{"compound": "CoNi7Si2Ge2", "space_group": "Pm", "method": "PET-OMat-S (machine-learned potential)", "remark": "without LO-TO splitting", "highest phonon wavenumber at q = 0 (without LO–TO splitting) [cm⁻¹]": 381}
{"compound": "IrNi₃Cu₄", "space_group": "Cmm2", "method": "GGA-PBEsol", "remark": "without LO-TO splitting", "highest phonon wavenumber at q = 0 (without LO–TO splitting) [cm⁻¹]": 286}
{"compound": "Y₃Tl", "space_group": "Pm3̄m", "method": "r²SCAN", "remark": "without LO-TO splitting", "highest phonon wavenumber at q = 0 (without LO–TO splitting) [cm⁻¹]": 170}
{"compound": "Zr₃Ta₅N₆", "space_group": "C2/m", "method": "GGA-PBEsol", "remark": "without LO-TO splitting", "highest phonon wavenumber at q = 0 (without LO–TO splitting) [cm⁻¹]": 609}
{"compound": "Ir₄Hg₃Si", "space_group": "I4/mmm", "method": "PET-MAD-S 1.6 (machine-learned potential)", "remark": "without LO-TO splitting", "highest phonon wavenumber at q = 0 (without LO–TO splitting) [cm⁻¹]": 230}
{"compound": "scandia", "space_group": "Pbca", "method": "r²SCAN", "remark": "without LO-TO splitting", "highest phonon wavenumber at q = 0 (without LO–TO splitting) [cm⁻¹]": 699, "observed": "Sc2O3 (Ia-3): highest zone-centre phonon = 669 cm⁻¹ (powder, Raman)"}
{"compound": "TaNbPt", "space_group": "Fmmm", "method": "SevenNet-l3i5 (machine-learned potential)", "remark": "doubtful: it relaxed to a cell whose proportions differ from the given one's by over 8%; without LO-TO splitting", "highest phonon wavenumber at q = 0 (without LO–TO splitting) [cm⁻¹]": 234}
{"compound": "Hf₃FeIr₂", "space_group": "P4/mmm", "method": "PET-OMat-S (machine-learned potential)", "remark": "without LO-TO splitting", "highest phonon wavenumber at q = 0 (without LO–TO splitting) [cm⁻¹]": 176}
{"compound": "Na₂H₁₁PO₈", "space_group": "Pmn2₁", "method": "r2SCAN+D3(BJ)", "remark": "without LO-TO splitting", "highest phonon wavenumber at q = 0 (without LO–TO splitting) [cm⁻¹]": 3592}
{"compound": "YCu₂Al₃", "space_group": "P6/mmm", "method": "GGA-PBEsol", "remark": "without LO-TO splitting", "highest phonon wavenumber at q = 0 (without LO–TO splitting) [cm⁻¹]": 472}
{"compound": "CaSF", "space_group": "C2/m", "method": "r²SCAN", "remark": "without LO-TO splitting", "highest phonon wavenumber at q = 0 (without LO–TO splitting) [cm⁻¹]": 544}
{"compound": "AgAuIn₃", "space_group": "P2/m", "method": "MACE-MPA-0 (machine-learned potential)", "remark": "without LO-TO splitting", "highest phonon wavenumber at q = 0 (without LO–TO splitting) [cm⁻¹]": 133}
{"compound": "SRO", "space_group": "P6₃mc", "method": "MACE-MPA-0 (machine-learned potential)", "remark": "without LO-TO splitting", "highest phonon wavenumber at q = 0 (without LO–TO splitting) [cm⁻¹]": 634}
{"compound": "PbMg₇S₆Se₂", "space_group": "P3m1", "method": "SevenNet-l3i5 (machine-learned potential)", "remark": "without LO-TO splitting", "highest phonon wavenumber at q = 0 (without LO–TO splitting) [cm⁻¹]": 369}
{"compound": "Ga2Al2BSb5", "space_group": "R3m", "method": "PET-OMAD-S (machine-learned potential)", "remark": "without LO-TO splitting", "highest phonon wavenumber at q = 0 (without LO–TO splitting) [cm⁻¹]": 541}
{"compound": "CdCu4S5", "space_group": "I-4", "method": "MACE-MPA-0 (machine-learned potential)", "remark": "without LO-TO splitting", "highest phonon wavenumber at q = 0 (without LO–TO splitting) [cm⁻¹]": 289}
{"compound": "barium disilicide", "space_group": "P4₃32", "method": "PET-OMAD-S (machine-learned potential)", "remark": "without LO-TO splitting", "highest phonon wavenumber at q = 0 (without LO–TO splitting) [cm⁻¹]": 360, "observed": "BaSi2 (orthorhombic, Pnma): highest zone-centre phonon = 486 cm⁻¹ (film, Raman microscopy)"}
{"compound": "Ta₄IrRhAl₆", "space_group": "P3̄m1", "method": "PET-OMAD-S (machine-learned potential)", "remark": "without LO-TO splitting", "highest phonon wavenumber at q = 0 (without LO–TO splitting) [cm⁻¹]": 530}
{"compound": "SrCaO4", "space_group": "C2/m", "method": "MACE-MPA-0 (machine-learned potential)", "remark": "doubtful: it relaxed to a cell whose proportions differ from the given one's by over 8%; without LO-TO splitting", "highest phonon wavenumber at q = 0 (without LO–TO splitting) [cm⁻¹]": 835}
{"compound": "ScAlSi₂", "space_group": "P3̄m1", "method": "GGA-PBEsol", "remark": "without LO-TO splitting", "highest phonon wavenumber at q = 0 (without LO–TO splitting) [cm⁻¹]": 423}
{"compound": "CoNi₂Ga", "space_group": "P4/mmm", "method": "SevenNet-l3i5 (machine-learned potential)", "remark": "without LO-TO splitting", "highest phonon wavenumber at q = 0 (without LO–TO splitting) [cm⁻¹]": 276}
{"compound": "Y₂Co₅As₂", "space_group": "P4/mmm", "method": "GGA-PBEsol", "remark": "without LO-TO splitting", "highest phonon wavenumber at q = 0 (without LO–TO splitting) [cm⁻¹]": 355}
{"compound": "Ti₈Co₃Cu₅", "space_group": "P4mm", "method": "SevenNet-0 (machine-learned potential)", "remark": "without LO-TO splitting", "highest phonon wavenumber at q = 0 (without LO–TO splitting) [cm⁻¹]": 281}
{"compound": "K₂CdZnF₆", "space_group": "Fm3̄m", "method": "PET-MAD-S 1.6 (machine-learned potential)", "remark": "without LO-TO splitting", "highest phonon wavenumber at q = 0 (without LO–TO splitting) [cm⁻¹]": 533}